cubic TaSi₃Ge₄ [P-43m] was studied in GFN1-xTB (tight binding), where its incompressibility equals 78 GPa. trigonal Cd₂ZnS₃ [P3m1] was studied in Stillinger-Weber (force field), where its incompressibility equals 74 GPa. When WN (P-6m2) is measured, the bulk modulus is 383 GPa. Within LDA, hexagonal tungsten mononitride [P6₃/mmc] is found to have an incompressibility of 408 GPa. cubic Mg₄SnN₄ [P-43m] was studied in PET-OMAD-S (machine-learned potential), where its incompressibility equals 116 GPa.